How well do first-principles methods describe Y2B3C2 (Cmmm)?

### Volume
| source | value | notes |
|---|---|---|
| DFT (PBE) | 12.11 Å³/atom | calculated |
| r2SCAN+rVV10 | 12.03 Å³/atom | calculated |
| DFT-LDA | 11.54 Å³/atom | calculated |
| DFT (r2SCAN) | 12.1 Å³/atom | calculated |
| optB86b-vdW | 12 Å³/atom | calculated |
| expt. | 12.16 Å³/atom | diffraction |